| Crystal | Symmetry | experimental value | Theory | Atomic volume [Å³/atom] |
|---|---|---|---|---|
| iron platinum | C2/m, #12 | FePt (P4/mmm): volume = 13.80 Å³/atom (diffraction) | PBEsol | 14 |
| Pd7Ti | I4/mmm, #139 | - | r2SCAN | 15 |